Simulation summary

Compound, Symmetry, System, Functional, Remark, Result, measured
Ba6CeO8, "Fm-3m, no. 225", -, r2SCAN, -, calculated least direct gap 2.66 eV, -
Cu2MgGeSe4, I-4, -, r2SCAN, -, energy of the cheapest swap of two unlike atoms 0.14 eV, -
Zr4GaP, P4/mcc, (112) surface, r²SCAN+rVV10, -, surface energy 2.11 J/m2, -
BiCuW2O8, "P-1, no. 2", (100) slab, r2SCAN, -, surface energy 0.50 J/m2, -
Ni2In3, "P-3m1, no. 164", -, r2SCAN, -, density 8.72 g/cm³; cohesive energy 3.52 eV/atom; states at Fermi level 0.314 per eV per atom, -
Na3SnSb3, "P21/c, no. 14", -, r²SCAN+rVV10, -, volume 33.7 Å³/atom, -
C2HN7O6, "P21/c, no. 14", (031) slab, r²SCAN+rVV10, -, surface energy 0.20 J/m2, -
Cd16TcSi15N32, "P1, no. 1", -, r2SCAN, -, volume 12.0 Å³/atom, -
ordered TiGe0.5Si1.5, "C2221, no. 20", -, PBEsol, -, bulk modulus 146 GPa, -
HfTi2N4, "Cmcm, no. 63", interstitial Si (Si_{i}), r2SCAN, -, binding energy of one added Si atom 2.24 eV; volume that one added Si atom takes up 11.5 Å³; change of the cell's net moment with one Si atom added 0.00 μB, -
Ca3CuSi2, "Pnma, no. 62", (001) slab, r²SCAN+rVV10, -, surface energy 0.96 J/m2, -
Ba3AgSn3, "Imm2, no. 44", (001) slab, the study of adsorption in HSE06+D4 (starting from r²SCAN+rVV10's structures), -, adsorption energy of COOH by HSE06+D4 -1.58 eV, -
CNS2F5, P-1, -, r²SCAN+rVV10, -, net magnetic moment 0.00 μB/atom, -
Ti3C2P, "P63/mmc, no. 194", -, r2SCAN, -, volume 11.8 Å³/atom, -
Zn3Cr3O8, "R-3m, no. 166", -, r²SCAN+rVV10, -, volume 10.2 Å³/atom, -
Sc3Se4, "C2/m, no. 12", -, r²SCAN+rVV10, -, net magnetic moment 0.00 μB/atom, -
Zr7N8, P-1, interstitial N, r2SCAN, -, binding energy of one added N atom -2.33 eV; volume that one added N atom takes up 5.8 Å³; change of the cell's net moment with one N atom added 0.00 μB, -
alpha-GeSe, Pnma, -, optB86b-vdW, -, net magnetic moment 0.00 μB/atom, -
NaAu4Cd2, "I4/mmm, no. 139", -, r2SCAN, -, net magnetic moment 0.00 μB/atom, -
Cu3VO6, "Cmc21, no. 36", (130) slab, r2SCAN, -, semilocal electron affinity 6.50 eV; semilocal ionisation energy 7.24 eV, -
LaFeIrSi2, I-4m2, -, r2SCAN, -, shear modulus 72 GPa; Young's modulus 179 GPa, -
ScAlCO, "R-3m, no. 166", (01-12) slab, r2SCAN, -, adsorption energy of whole H2 in r2SCAN -0.14 eV, -
Sr2NiGe3, Fmmm, -, PBEsol, -, density 5.44 g/cm³; states at Fermi level 0.45 per eV per atom, -
NiAs-type IrSb, -, (11-20) slab, PBEsol, -, work function 4.92 eV, -
CdI2, I-42d, (102) surface, r²SCAN+rVV10, -, surface energy 0.30 J/m2, -
SrLa7Y24O48, "P-1, no. 2", -, HSE06, the magnetic order is undecided, largest atomic moment 0.38 μB; magnetisation 0.01 T, -
Mn5Pd, "Cmmm, no. 65", -, r2SCAN, -, density 7.24 g/cm³; energy above competing phases 17 meV/atom; cohesive energy 3.54 eV/atom; states at Fermi level 0.68 per eV per atom, -
Ag2HgSnSe3S, Cm, -, r²SCAN+rVV10, -, shear modulus 11 GPa; Young's modulus 31 GPa, -
ZnInGaO4, "R3m, no. 160", -, HSE06+D3, -, calculated band gap 3.14 eV, "ZnInGaO4 (R-3m): band gap 3.27 eV (powder, optical gap)"
Mg2Au, "Pnma, no. 62", (210) slab, "BEEF-vdW, on RPBE's structures", -, adsorption energy of H by BEEF-vdW -0.16 eV; adsorption energy of CO by BEEF-vdW -0.33 eV; adsorption energy of H less that of CO by BEEF-vdW 0.17 eV, -
CuAlP2S6, "C2, no. 5", -, r²SCAN+rVV10, -, volume 19.2 Å³/atom, -
Ta8Ru, "I4/mmm, no. 139", -, r2SCAN, -, formation energy -0.15 eV/atom, -